{"formula": "zinc blende gallium monoarsenide", "case": "+1.5% equibiaxial strain in (110)", "xc": "LDA", "remark": "without LO-TO splitting", "top zone-centre optical mode [cm-1]": 268, "experimental value": "unstrained GaAs (F-43m): highest zone-centre phonon = 268.2 cm⁻¹ (far-infrared ellipsometry)"}
{"formula": "SnGe7", "sg": "Amm2", "xc": "PET-MAD-S 1.6 (machine-learned potential)", "remark": "without LO-TO splitting", "top zone-centre optical mode [cm-1]": 275, "experimental value": "Ge0.875Sn0.125 (alloy, diamond cubic, biaxially strained, Fd-3m): highest zone-centre phonon = 295 cm⁻¹ (film, 125 K, Raman spectroscopy)"}
{"formula": "InGaN2", "sg": "P-4m2", "case": "+1.8% shear strain between [110] and [001]", "xc": "PBE", "remark": "without LO-TO splitting", "top zone-centre optical mode [cm-1]": 588}
{"formula": "Hg3SeTe2", "sg": "Imm2", "case": "on the lattice of Cd3SeTe2", "xc": "PBEsol", "remark": "without LO-TO splitting", "top zone-centre optical mode [cm-1]": 169}
{"formula": "hexagonal diamond elemental silicon", "xc": "SCAN", "remark": "without LO-TO splitting", "top zone-centre optical mode [cm-1]": 525, "experimental value": "highest zone-centre phonon = 516 cm⁻¹ (4-layer polytype, powder, Raman at room temperature)"}
{"formula": "CoMoNi2", "sg": "F-43m, #216", "xc": "SevenNet-l3i5 (machine-learned potential)", "remark": "without LO-TO splitting", "top zone-centre optical mode [cm-1]": 188}
{"formula": "hexagonal close-packed vanadium metal", "xc": "PBE", "remark": "without LO-TO splitting", "top zone-centre optical mode [cm-1]": 327}
{"formula": "Ge2O8SiSn", "sg": "P2/m, #10", "case": "shear strain of +2.25% between the [001] and [010] directions", "xc": "rigid-ion Morse (force field)", "remark": "without LO-TO splitting", "top zone-centre optical mode [cm-1]": 958}
{"formula": "AlAsGaP", "sg": "P3m1, #156", "case": "+1% (0001) biaxial strain, out-of-plane dimension fixed", "xc": "PBEsol", "remark": "without LO-TO splitting", "top zone-centre optical mode [cm-1]": 419}
{"formula": "marcasite-type iron diselenide", "case": "-1% equibiaxial strain in (010)", "xc": "WC", "remark": "without LO-TO splitting", "top zone-centre optical mode [cm-1]": 337}
{"formula": "Mg3Zn2O5", "sg": "R-3m", "xc": "PBEsol", "remark": "without LO-TO splitting", "top zone-centre optical mode [cm-1]": 643}
{"formula": "Ta2O5", "sg": "Cmmm", "case": "-3% uniaxial strain along [100]", "xc": "PBE", "remark": "without LO-TO splitting", "top zone-centre optical mode [cm-1]": 843}
{"formula": "Ni3Si", "sg": "Pm-3m", "xc": "CHGNet 0.3.0 (machine-learned potential)", "remark": "without LO-TO splitting", "top zone-centre optical mode [cm-1]": 247}
{"formula": "CuIrPtRu", "sg": "P4mm, #99", "xc": "SevenNet-l3i5 (machine-learned potential)", "remark": "without LO-TO splitting", "top zone-centre optical mode [cm-1]": 213}
{"formula": "C2TiW", "sg": "R-3m, #166", "case": "using the ZrWC2 cell parameters", "xc": "MACE-MPA-0 (machine-learned potential)", "remark": "without LO-TO splitting", "top zone-centre optical mode [cm-1]": 535}
{"formula": "Ge3Si", "sg": "P-4m2", "xc": "rev-vdW-DF2", "remark": "without LO-TO splitting", "top zone-centre optical mode [cm-1]": 382}